DFT results

Compound; Space group; Case; Theory; Volume [Å³ per atom]; experimental value
TaPt3 intermetallic; Pm-3m; -; LAK; 16; TaPt3 (Pmmn): volume 15.39 Å³/atom (diffraction)
rhombohedral Ca3O5Si; R3m; +0.5% uniaxial strain along [0001]; PBEsol; 14; unstrained Ca3O5Si (R3m): volume 13.10 Å³/atom (diffraction)
Al2CNTa4; P-3m1; -; PET-OMat-S (machine-learned potential); 14; -
W2Mo intermetallic; Cmmm; -; r²SCAN; 16; -
wurtzite CdSe; P63mc; -; PET-OMAD-S (machine-learned potential); 28; volume 28.05 Å³/atom (diffraction)
Cs6OTe2; P-3m1; -; vdW-DF3-opt2; 41; -
SrAuAg intermetallic; P-1; -; PET-OMAD-S (machine-learned potential); 24; -
Cl2F4HfK2; C2/m; -; r2SCAN+SOC; 20; -